According to GGA-PBE, Li4GeSiTe6 in Cm has an average distance from the Te site to its first coordination shell of 2.705 Å.
At the PET-OMat-S (machine-learned potential) level, Sc5In2N7 in C2/m (-2.25% biaxial strain in the (001) plane) shows a strain energy Es of 15.90 meV/atom and a mean in-plane stress σ∥ (positive = tensile) of -9.712 GPa.
At the PET-OMAD-S (machine-learned potential) level, InGaAsN in #160 shows a formation energy of 0.16 eV per atom.
According to GFN1-xTB (tight binding), In5GaN6 in #156 (+2.4% uniaxial strain along [0001], other dimensions held) has a strain energy Es of 4.135 meV/atom and a uniaxial stress σ (positive in tension) of 3.294 GPa.
According to PET-OMAD-S (machine-learned potential), WO3 in #63 (+1.6% biaxial strain in the (010) plane) has a strain energy Es of 7.112 meV/atom and a mean in-plane stress σ∥ (positive = tensile) of 5.080 GPa.
At the PBE+D3(BJ) level, TiMgO3 in #99 shows a formation energy of -2.79 eV per atom. In experiments on TiMgO3 (geikielite, rhombohedral, R-3), the formation enthalpy is -1573 kJ/mol (298 K).
According to GGA-PBEsol, Pd2CoFe in #119 has a near-Fermi-level density of states (DOS, window half-width ≈ 0.2 eV) of 1.076 states/eV per atom, a ⟨vF⟩ of 2.613 10⁵ m/s, a spin polarization near the Fermi level of -71.80 % and a maximum site-projected spin moment of 2.959 Bohr magnetons.
According to GGA-PBE, K4HgCS in R3m (-2% biaxial strain in the (0001) plane) (remark: doubtful: the gap is so narrow that the bands may be crossed or inverted) has a calculated minimum direct energy gap of 0.296 eV.
At the GGA-PBEsol level, GeBiSbTe4 in R3m (-1% biaxial strain in the (0001) plane) shows a strain energy Es of 1.073 meV/atom and a mean in-plane stress σ∥ (positive = tensile) of -0.487 GPa.
According to rev-vdW-DF2, ReTe2 in P63/mmc has an atomic volume of 26.1 Å³/atom.
According to PET-MAD-S 1.6 (machine-learned potential), Ni2GeSi in #26 (-1% biaxial strain in the (010) plane) has an atomic volume of 12.5 Å³/atom.
According to GGA-PBEsol, GaInPAs in #156 (at 4 GPa) has a wavenumber of the lowest-lying optical phonon at the Brillouin zone centre (negative if imaginary) of 38.29 cm^-1.
At the HSE06 hybrid DFT level, Al3Ga3As5Sb in #156 (+1% biaxial strain in the (0001) plane) shows a calculated bandgap of 0.63 eV.
According to GGA-PBE, Zn2TiSnO6 in R3 (on the lattice of Cd2TiSnO6) (remark: doubtful) has a hole conductivity effective mass (directional harmonic mean) of 1.382 mₑ.
At the GGA-PBEsol level, SnMg4GeSi2N8 in #1 (-1% uniaxial strain along [001]) shows a calculated minimum direct energy gap of 2.888 eV.
At the GGA-PBE level, Al2LuLaO6 in #155 shows a density ρ of 7.257 g/cm3, an average nearest-neighbour interatomic distance of 1.988 Å, a length of lattice vector a of 5.327 Å and a unit-cell edge length c of 12.96 Å.
At the PET-OMat-S (machine-learned potential) level, TaW2Nb in F-43m shows a longitudinal sound speed in the polycrystalline material of 4.550 km/s, a speed of sound (shear waves, polycrystal) of 2.092 km/s and a Debye temperature from elastic wave velocities of 272.6 K.
According to SevenNet-0 (machine-learned potential), Zr4HfC2P3 in #166 has a wavenumber of the lowest-lying optical phonon at the Brillouin zone centre (negative if imaginary) of 73.91 cm^-1.
At the SCAN level, Ga5P2As2Sb in #44 shows an atomic volume of 22.8 Å³/atom.
According to PBE+D3(BJ), SnSSe in #156 has a length of lattice vector a of 3.747 Å, a unit-cell edge length c of 11.82 Å, a density ρ of 5.311 g/cm3 and an average nearest-neighbour interatomic distance of 2.638 Å.
According to GGA-PBEsol, K2ZrWO6 in P4/mmm (+3% shear strain between [110] and [001]) has a calculated bandgap of 0.00 eV.
At the GGA-PBE level, Ta7WC6Si2 in Cm shows a length of lattice vector a of 9.780 Å, a unit-cell edge length b of 4.446 Å, a unit-cell edge length c of 10.36 Å, a density ρ of 12.84 g/cm3, an average nearest-neighbour interatomic distance of 2.152 Å and a lattice parameter β (conventional cell) of 114.9 °.
At the PET-MAD-S 1.6 (machine-learned potential) level, WTiCV in #160 shows an elastic constant C11 of 389.3 GPa, an elastic constant C12 of 136.1 GPa, an elastic constant C13 of 135.3 GPa, an elastic constant C33 of 336.6 GPa and an elastic constant C44 of -5.54 GPa.
According to GFN1-xTB (tight binding), zincblende CuI has an atomic volume of 29.7 Å³/atom. Experiment gives it a volume of 29.08 Å³/atom (diffraction).